Simulation summary

- Eu3H (space group P6_3/mcm, hexagonal): r2SCAN volume 30.0 Å³ per atom
- ThOSe (space group P4/nmm): optB86b-vdW volume 19.0 Å³ per atom [measured: volume = 19.10 Å³/atom (diffraction)]
- Fe3Pt4Cu (space group P4/mmm): r2SCAN volume 13.8 Å³ per atom
- calcium ferrite (space group Cmcm, orthorhombic): r²SCAN+U+rVV10 volume 10.6 Å³ per atom
- Y12SnSi4S28 (space group P1): r²SCAN+rVV10 volume 21.1 Å³ per atom
- Ti4TaN4 (space group I4/m): r²SCAN+rVV10 volume 10.6 Å³ per atom
- AlGeTe (space group R-3m, rhombohedral): r²SCAN+rVV10 volume 28.2 Å³ per atom
- LuInO3 (space group P6_3cm, hexagonal): HSE06 volume 13.6 Å³ per atom
- CuUF6 (space group R-3, rhombohedral): r²SCAN+rVV10 volume 14.5 Å³ per atom
- Ba3NiIr2O9 (space group P63/mmc): r2SCAN volume 13.6 Å³ per atom
- PuHgBi2 (space group P4/nmm, tetragonal): r2SCAN volume 28.4 Å³ per atom
- TaMo4 (space group I4/mmm): r2SCAN volume 16.1 Å³ per atom